Calculated properties

- ordered MgS0.8Te0.2 [#166], V_{Mg}^{0} center (site 3 of 3), 30-atom host supercell: DFT (PBEsol) average outward breathing displacement of the defect's nearest neighbours 0.082 Å, greatest distance moved by any host atom 0.289 Å
- Al2 As3 In1 [#119], (100) face, slab thickness = 4.1 Å: PBE0@PBE computed lowest direct bandgap 3.234 eV
- SiS2 (silicon disulfide) [#14], 2D form, thickness 1 layer: PBEsol+D3 ionization potential (IP) 6.48 eV
- In1 Sc1 Te3 [#8], 2D form, thickness 1 layer: DFT-LDA (remark: doubtful: it includes the strain energy of another functional's geometry) enthalpy of formation -0.69 eV atom⁻¹
- SnGe3 [Pmn21]: HSE03 computed ε(lowest unoccupied) − ε(highest occupied) 0.058 eV
- Mo3 Nb1 Se5 Te3 [#156]: DFT (r2SCAN) electronic DOS in a window of about ±0.4 eV centered on the Fermi energy 0.236 states/eV per atom, largest local spin magnetic moment μ_spin 0.000 μ_B
- V1 W3 [#65], (010) face, slab thickness = 4.4 Å: PET-MAD-S 1.6 (machine-learned potential) γ_surf 3.40 J/m2
- C3 Hf2 Ti1 [#139]: DFT (r2SCAN) a-axis lattice constant 3.223 Å, c-axis lattice parameter 13.62 Å
- C1 Ge1 Si2 [#25], Ge_{i}^{0} center, 32-atom supercell, elemental reference states: PET-OMat-S (machine-learned potential) ΔE_f 1.35 eV
- HfGeO4 (hafnium germanate) [#88], (001) face, slab thickness = 10.4 Å: DFT (PBEsol) γ_surf 1.14 J/m2
- ZrS (zirconium monosulfide) [#129]: DFT (PBE) cell volume per atom 18.0 A^3/atom [measured: volume = 19.88 Å³/atom (diffraction)]
- C1 N1 Nb1 Ta1 [#160], (11-20) face, slab thickness = 4.7 Å: DFT (PBE) electronic DOS in a window of about ±0.2 eV centered on the Fermi energy 0.631 states/eV per atom